Calculated properties

GGA-PBE run on orthorhombic Ir3 O8 W1 (space group Cmmm) finished: E_f = -1.1 eV atom⁻¹
HSE06@PBE run on Li16TaNbP8O (space group R3), +1.5% biaxial strain in the (0001) plane finished: computed minimum direct band gap = 2.601 eV
PET-MAD-S 1.6+D3(BJ) (machine-learned potential) run on monoclinic As2 In4 P1 Sb1 (space group Cm) finished: bulk modulus B = 56 GPa
GGA-PBE run on orthorhombic Co1 Mo2 Ru1 Si2 (space group Pmmm), +1.2% biaxial strain in the (001) plane finished: volume per atom = 16 Å³/atom
RPBE run on B3 silver chloride, +3% uniaxial strain along [110] finished: volume per atom = 30 Å³/atom; vs experimental value: unstrained AgCl (Fm-3m): volume 21.33 Å³/atom (diffraction)
GGA-PBEsol run on cubic Mg2 O4 V1 (space group Fd-3m), no spin finished: energy difference E − E_FM (reference initialized as FM) = 251.0 meV per V atom
vdW-DF-cx run on hexagonal As1 Au1 Ca1 (space group P6_3/mmc) finished: lowest ω_opt(Γ) (< 0 if imaginary) = -49.90 cm-1
DFT-LDA run on HfSO5 (space group Pnma) finished: computed VBM–CBM gap = 4.0 eV
r2SCAN meta-GGA run on monoclinic Al1 La2 O6 Sc1 (space group C2/m), +1.5% biaxial strain in the (100) plane finished: unit-cell parameter a = 9.572 angstrom, lattice parameter b = 5.611 angstrom, unit cell dimension c = 5.662 angstrom, crystallographic density D_x = 6.014 g/cm^3, mean nearest-neighbour distance = 2.037 angstrom, minimum first-shell coordination distance d_min of La = 2.407 angstrom
HSE06 hybrid DFT run on orthorhombic Cd2 Co3 N2 Ni3 (space group Pmmm) finished: maximum site-projected spin moment = 1.656 μ_B
GGA-PBE run on GeTiO4 (space group F-43m), on the lattice of GeSiO4 (remark: doubtful) finished: hole effective mass (harmonic mean over directions) = 2.324 m₀
optB88-vdW run on AgNS2 (space group Imm2) finished: volume per atom = 18 Å³/atom
r2SCAN meta-GGA run on trigonal Be1 S2 Se1 Zn2 (space group P3m1) finished: hole effective mass (harmonic mean over directions) = 0.395 m₀
WC run on CdGeN2 (space group P3m1) finished: near-Fermi-level density of states (DOS, window half-width ≈ 0.2 eV) = 0.141 states/eV per atom
GGA-PBEsol run on hexagonal Ga1 Mn1 Pt1 (space group P6_3/mmc), -1% uniaxial strain along [1-100] finished: near-Fermi-level density of states (DOS, window half-width ≈ 0.2 eV) = 0.576 states/eV per atom, degree of spin polarisation around E_F = -31.42 %, maximum site-projected spin moment = 3.262 μ_B, strain energy per atom = 0.706 meV/atom, uniaxial stress σ (positive in tension) = -1.616 GPa
GGA-PBEsol run on zinc-blende ZnS, -1% uniaxial strain along [110] finished: computed VBM–CBM gap = 1.9 eV; vs experimental value: unstrained ZnS (β, F-43m): band gap 3.6 eV (0 K)
r2SCAN+rVV10 run on trigonal Li1 O2 Sb1 (space group P3m1), at 4 GPa finished: volume per atom = 14 Å³/atom
GGA-PBEsol run on rhombohedral Al1 Cr2 Nb1 Se6 (space group R3), +1.5% biaxial strain in the (0001) plane, other dimensions held finished: mean nearest-neighbour distance = 2.515 angstrom, minimum first-shell coordination distance d_min of Se = 2.497 angstrom, first-shell Se bond distance (max.) = 2.653 angstrom
GGA-PBE run on Fe3Ni3C2 (space group C2), -4.5% uniaxial strain along [001] finished: net magnetization = 0.8 μB/atom
GFN1-xTB (tight binding) run on orthorhombic B2 N1 P1 (space group Pmm2), at 1 GPa (remark: doubtful) finished: CBM effective mass = 0.51 m₀
GGA-PBE run on cubic Na1 Sc1 Sn1 (space group F-43m) finished: E_f = 0.2 eV atom⁻¹
GGA-PBE run on Sr7CaSn8O24 (space group Pm-3m) finished: E_f = -2.2 eV atom⁻¹
GGA-PBEsol run on cubic iron palladium (space group Pm-3m) (remark: not the ground state) finished: volume per atom = 13 Å³/atom
PET-OMAD-S+D3(BJ) (machine-learned potential) run on trigonal Al3 As1 P1 Sb1 (space group P3m1) finished: G_Hill = 32.22 GPa, aggregate Young's modulus Y (VRH) = 83.68 GPa, C11 = 114.0 GPa, C12 = 48.41 GPa, C13 = 40.49 GPa, C33 = 136.8 GPa
MACE-MPA-0 (machine-learned potential) run on beta-TiPt finished: volume per atom = 16 Å³/atom; vs experimental value: volume 16.26 Å³/atom (diffraction)
GFN1-xTB (tight binding) run on monoclinic Ir1 O8 Ru3 (space group C2/m), -1.5% biaxial strain in the (001) plane finished: volume per atom = 11 Å³/atom
GGA-PBEsol run on monoclinic barium pernitride (space group C2/c), -1.2% uniaxial strain along [100] finished: volume per atom = 18 Å³/atom; vs experimental value: unstrained BaN2 (C2/c): volume 18.39 Å³/atom (295 K, diffraction)
PBE+D3(BJ) run on orthorhombic Nb1 Se8 Ta1 W2 (space group Pmm2), -2.4% biaxial strain in the (010) plane finished: near-Fermi-level density of states (DOS, window half-width ≈ 0.4 eV) = 0.403 states/eV per atom, strain energy per atom = 17.16 meV/atom, average in-plane stress (σ_xx + σ_yy)/2 (tensile > 0) = -5.609 GPa
GGA-PBE run on Cd3Pb3Se2Te4 (space group P3m1) finished: E_f = -0.4 eV atom⁻¹
GGA-PBE run on orthorhombic Nb1 O8 Ti2 Zr1 (space group C222) (remark: doubtful) finished: degree of spin polarisation around E_F = 39.70 %
r2SCAN meta-GGA run on tetragonal Ca2 O8 Te1 W1 (space group I-4) (remark: doubtful) finished: hole effective mass (harmonic mean over directions) = 2.932 m₀
GGA-PBEsol run on InGaS2, sheet (remark: doubtful) finished: valence band maximum below the vacuum level = 6.6 eV